DFT results

At the r2SCAN+rVV10 level, CsK$_2$Ag$_3$Sb$_2$ (space group #166) shows a bulk modulus K of 24 GPa.
According to r2SCAN+rVV10, PbInAlCl$_6$ (space group #149) has a shortest Al–Cl bond length of 2.34 Å, a shortest Pb–Cl bond length of 2.88 Å and a shortest In–Cl bond length of 3.14 Å.
At the r2SCAN+rVV10 level, Ba$_2$InAsSe$_5$ (space group #36) shows an average atomic basin volume of barium from Bader analysis of 26.8 Å^3, an average atomic basin volume of indium from Bader analysis of 19.8 Å^3, an average atomic basin volume of arsenic from Bader analysis of 19.2 Å^3 and an average atomic basin volume of selenium from Bader analysis of 33.5 Å^3.
According to r²SCAN, Li$_7$Cu$_2$N$_3$ (space group #166) has a bulk modulus K of 72 GPa.
At the r²SCAN level, HfZr$_5$In$_4$ (space group #123) shows a N(E$_F$) of 0.70 per eV per atom.
According to r²SCAN, La$_2$RhIrIn$_4$ (space group #38) has a bulk modulus K of 86 GPa.
At the r²SCAN level, HgBeS$_2$ (space group #33) shows an average net Bader charge per Hg atom of 0.60 e, an average net Bader charge per Be atom of 1.68 e and an average net Bader charge per S atom of -1.14 e.
At the r²SCAN level, YMg$_2$Pd$_9$ (space group #166) shows a V/N of 17.2 Å^3/atom.
According to HSE, PbPuTiO$_6$ (space group #163) has a computed E$_g$^dir of 2.18 eV.
At the r2SCAN+rVV10 level, C$_{13}$H$_{17}$NO$_3$ (space group #9) shows an average atomic basin volume of carbon from Bader analysis of 9.3 Å^3, an average atomic basin volume of hydrogen from Bader analysis of 6.1 Å^3, an average atomic basin volume of oxygen from Bader analysis of 17.1 Å^3 and an average atomic basin volume of nitrogen from Bader analysis of 12.7 Å^3.
At the r2SCAN+rVV10 level, LiTlHfCl$_6$ (space group #163) shows an E$_{form}$ of -1.97 eV/atom.
At the r²SCAN level, Y$_6$AtO$_{12}$ (space group #148) shows an E$_{form}$ of -3.18 eV/atom.
At the r²SCAN level, Ti$_5$Ru$_4$Ag (space group #123) shows a mean imaginary dielectric constant ε₂ due to interband transitions at wavelengths of 800 to 2500 nm of 30.
According to r²SCAN, PbLaO2Cl (space group P21/m) has a hole effective mass at 18° from the a axis of 1.2 m_e, a hole effective mass along the b axis of 2.5 m_e and a m* of holes at 18° from the normal to (001) of 3.4 m_e.
At the HSE level, C$_{12}$H$_7$FeNO$_3$S$_3$ (space group #4) shows a computed E$_g$^dir of 1.55 eV and a computed E$_{gap}$ with SO coupling of 1.49 eV.
At the r²SCAN level, VRh$_2$Ir (space group #63) shows a DOS at E$_F$ with SOC of 0.49 per eV per atom and an E$_{coh}$ with spin-orbit coupling of 5.86 eV/atom.
At the r²SCAN level, CaNiSn (space group #62) shows a number of 3d electrons per nickel atom in filled states of 9.0, an E$_F$-referenced center of mass of the occupied Ni 3d partial DOS of -1.52 eV, a number of 5s electrons per tin atom in filled states of 1.6, an E$_F$-referenced center of mass of the occupied Sn 5s partial DOS of -7.57 eV, a number of 5p electrons per tin atom in filled states of 3.5 and an E$_F$-referenced center of mass of the occupied Sn 5p partial DOS of -2.50 eV.
At the r²SCAN level, CaPdGaSn (space group #160) shows an average atomic basin volume of calcium from Bader analysis of 15.1 Å^3, an average atomic basin volume of palladium from Bader analysis of 24.8 Å^3, an average atomic basin volume of gallium from Bader analysis of 20.2 Å^3 and an average atomic basin volume of tin from Bader analysis of 31.1 Å^3.
According to r2SCAN+rVV10, RbInThBr$_6$ (space group #163) has an E above hull of 58 meV/atom, a crystal binding energy relative to isolated atoms of 3.76 eV/atom, a mass per unit volume of 4.11 g/cc and a ΔE$_f$ with SOC of -1.674 eV/atom.
According to r2SCAN+U, SrFeO$_3$ (space group #11) has a magnetization M of 0.00 μ_B/atom. Measurements on SrFeO3 (Pm-3m) find a saturation moment per atom of 0.7 μB (in a saturating field, 4 K, pulsed-field magnetization along [111]).
At the HSE level, Fe2InO4 (space group Cm) shows a computed electronic band gap of 0.65 eV.
According to r²SCAN, Zr4TaRu5 (space group P4/mmm) has an average atomic basin volume of zirconium from Bader analysis of 13.0 Å^3, an average atomic basin volume of tantalum from Bader analysis of 13.9 Å^3 and an average atomic basin volume of ruthenium from Bader analysis of 20.8 Å^3.
At the r²SCAN level, BaPt (space group #63) shows a bulk modulus K of 47 GPa.
At the r2SCAN+U shifted to the HSE06 gap level, Y$_2$MnF$_8$ (space group #12) shows a n(0) of 1.57, an optical permittivity ε$_{opt}$ of 2.48, an index of refraction n for 589 nm light of 1.58, a birefringence Δn at long wavelengths of 0.034, a birefringence at a wavelength of 589 nm of 0.035 and a V-number of 89.